Calculated properties

SbB<sub>3</sub>N<sub>4</sub> [Cm] / hybrid DFT (HSE06) / calculated band gap 0.00 eV
alpha-PbO2-type tin(IV) oxide [Pbcn], +2.4% [001] uniaxial strain, lateral dimensions fixed / HSEsol / calculated band gap 2.72 eV [experiment: SnO2 (Pbcn): band gap = 3.74 eV (film, optical transmission)]